Crystal; Space group; Method; Volume [Å³/atom]; measured
Zn2PN3; Cmc21; r2SCAN+rVV10; 10.4; -
lanthanum gold antimonide LaAuSb2; P4/nmm; r2SCAN meta-GGA; 26.5; volume 25.66 Å³/atom (diffraction)
cubic Laves phase NbBe2; -; r2SCAN+rVV10; 11.6; -
CuGeAsSe; Pca21; HSE06 hybrid DFT; 22.0; -
yttrium zirconium oxide Y4Zr3O12; P1; r2SCAN meta-GGA; 13.1; -
gallium selenide Ga2Se5; I4/m; r2SCAN+rVV10; 24.3; -
Sr-Mg-In compound SrMg5In2; Immm; r2SCAN meta-GGA; 26.7; -
copper zinc germanide Cu6ZnGe; P-6m2; r2SCAN meta-GGA; 12.1; -
cobalt aluminum silicide Co2AlSi2; P-3m1; r2SCAN meta-GGA; 12.1; -
wurtzite AlAs; -; HSE06+D3; 22.1; AlAs (F-43m): volume 22.67 Å³/atom (diffraction)
aluminum selenide AlSe; P63/mmc; HSE06+D3; 23.9; -
Cs2CdSnTe4; I-4; r2SCAN meta-GGA; 44.4; -
kesterite Ag2ZnSnTe4; -; r2SCAN+rVV10; 31.6; -
ZnIn2SnP4; I-4; r2SCANh; 24.0; -
BaHfN2; P4/nmm; r2SCAN+rVV10; 17.8; -
Sc-Zr-Co-In compound Sc2Zr2Co2In5; Pbam; r2SCAN meta-GGA; 20.2; -
β-Ga2O3; C2/m; r2SCAN+rVV10; 10.4; volume 10.44 Å³/atom (273 K, diffraction)
Y-Fe-Al compound YFe2Al10; Cmcm; r2SCAN meta-GGA; 15.4; -
MgGeTeO6; P-31c; HSE06 hybrid DFT; 10.8; -
lanthanum hafnium oxide La3HfO; Pm-3m; r2SCAN+rVV10; 25.8; -
NiFe2O4; P4122; r2SCAN+U; 10.4; -
ScVTe2O8; P21/c; r2SCAN+rVV10; 13.6; volume 13.98 Å³/atom (298 K, diffraction)
thulium cobalt silicide Tm3CoSi2; Pnma; r2SCAN meta-GGA; 20.5; -
strontium calcium copper oxide SrCaCuO3; Imm2; r2SCAN+U; 13.5; -
mercury beryllium telluride Hg2BeTe3; Cc; r2SCANh; 30.2; -
CaLaFeSnO6; P21; r2SCAN+U; 12.4; -
Cs5Te3; I4/m; r2SCAN meta-GGA; 49.7; -
zinc beryllium telluride ZnBeTe2; I-42d; r2SCAN meta-GGA; 25.4; -
ScSn2; Cmcm; r2SCAN meta-GGA; 23.6; -
Ba2TiOF6; Cc; r2SCAN meta-GGA; 15.4; volume 15.49 Å³/atom (diffraction)
magnesium hafnium nitride MgHfN2; I41/amd; r2SCAN+rVV10; 11.1; -
calcium indium germanide Ca2InGe2; P4/mbm; DFT (PBEsol); 23.4; -